Simulation summary

1. LiBe2AlS4 [I-4]: DFT-r2SCAN electronic permittivity 4.55, lowest optical vibration at Γ 179 cm⁻¹, highest vibration at Γ, with the longitudinal shift 607 cm⁻¹, mean frequency of the polar vibrations 437 cm⁻¹
2. Be$_2$LiKF$_6$ [I4]: DFT-r2SCAN electronic permittivity 1.71
3. GaPO$_4$ [I$\bar{4}$]: DFT-r2SCAN electronic permittivity 2.41; vs lab value: GaPO4 (P3121): electronic permittivity = 2.57 (optical)
4. Mg$_8$Ca$_{13}$Te$_7$O$_{42}$ [R3]: DFT-r2SCAN electronic permittivity 3.43, lowest optical vibration at Γ 39 cm⁻¹, highest vibration at Γ, with the longitudinal shift 784 cm⁻¹, mean frequency of the polar vibrations 112 cm⁻¹
5. CaBa$_8$Te$_3$O$_{18}$ [P2$_1$/c]: DFT-r2SCAN electronic permittivity 3.76, lowest optical vibration at Γ 39 cm⁻¹, highest vibration at Γ, with the longitudinal shift 722 cm⁻¹
6. PdGeS [P213]: DFT-r2SCAN electronic permittivity 25.64, lowest optical vibration at Γ 114 cm⁻¹, highest vibration at Γ, with the longitudinal shift 339 cm⁻¹
7. LuKO$_2$ [R$\bar{3}$m]: DFT-HSE06 electronic permittivity 3.24, lowest optical vibration at Γ 101 cm⁻¹, highest vibration at Γ, with the longitudinal shift 527 cm⁻¹
8. La1 N2 Sc1 [R-3m, No. 166]: DFT-r2SCAN electronic permittivity 12.28, lowest optical vibration 42 cm⁻¹, highest vibration at Γ, with the longitudinal shift 554 cm⁻¹, largest principal refractive index 3.65, largest principal Born charge of Sc 4.18 e
9. cubic antiperovskite BiSr$_3$N: DFT-r2SCAN electronic permittivity 9.26
10. Li3NbO4 [P63mc]: DFT-r2SCAN electronic permittivity 3.04, lowest optical vibration at Γ 107 cm⁻¹, highest vibration at Γ, with the longitudinal shift 859 cm⁻¹
11. Mo2O6·H2O [P-1]: DFT-r2SCAN electronic permittivity 4.91
12. ScOI [C2/m]: DFT-r2SCAN electronic permittivity 4.77
13. SnRb$_2$Cl$_4$ [C2/m]: DFT-r2SCAN electronic permittivity 3.21
14. MgLi$_2$F$_4$ [Cmmm]: DFT-r2SCAN electronic permittivity 1.89, lowest optical vibration 66 cm⁻¹, highest vibration at Γ, with the longitudinal shift 635 cm⁻¹, total width of the hyperbolic ranges 335 cm⁻¹, lowest polar vibration 66 cm⁻¹
15. LiScZnP2 [P3m1]: DFT-r2SCAN electronic permittivity 13.30, lowest optical vibration at Γ 130 cm⁻¹, highest vibration at Γ, with the longitudinal shift 461 cm⁻¹
16. M-fergusonite NbLuO$_4$: DFT-r2SCAN electronic permittivity 4.62, lowest optical vibration at Γ 114 cm⁻¹, highest vibration at Γ, with the longitudinal shift 843 cm⁻¹
17. VB2PO8 [P-4]: DFT-r2SCAN electronic permittivity 3.01, lowest optical vibration at Γ 61 cm⁻¹, highest vibration at Γ, with the longitudinal shift 1211 cm⁻¹
18. AsTeI [Pnma]: DFT-r2SCAN electronic permittivity 13.23
19. ThNF [R$\bar{3}$m]: DFT-HSE06 electronic permittivity 4.62, lowest optical vibration at Γ 100 cm⁻¹, highest vibration at Γ, with the longitudinal shift 649 cm⁻¹
20. Mg$_9$Se$_8$I$_2$ [P$\bar{3}$m1]: DFT-r2SCAN electronic permittivity 5.35, lowest optical vibration at Γ 15 cm⁻¹, highest vibration at Γ, with the longitudinal shift 370 cm⁻¹, least principal static permittivity 9.96
21. paracelsian (Al$_2$BaSi$_2$O$_8$): DFT-r2SCAN electronic permittivity 2.52, lowest optical vibration at Γ 66 cm⁻¹, highest vibration at Γ, with the longitudinal shift 1129 cm⁻¹
22. Na$_2$KB$_3$O$_6$ [C2/c]: DFT-r2SCAN electronic permittivity 2.36, lowest optical vibration 72 cm⁻¹, highest vibration at Γ, with the longitudinal shift 1564 cm⁻¹, polar coupling factor 1/ε∞ − 1/ε0 0.296
23. defect chalcopyrite Al$_2$HgS$_4$: DFT-r2SCAN electronic permittivity 5.32
24. PaNdO$_4$ [I4$_1$/amd]: DFT-r2SCAN electronic permittivity 5.12, lowest optical vibration at Γ 95 cm⁻¹, highest vibration at Γ, with the longitudinal shift 638 cm⁻¹, mean frequency of the polar vibrations 239 cm⁻¹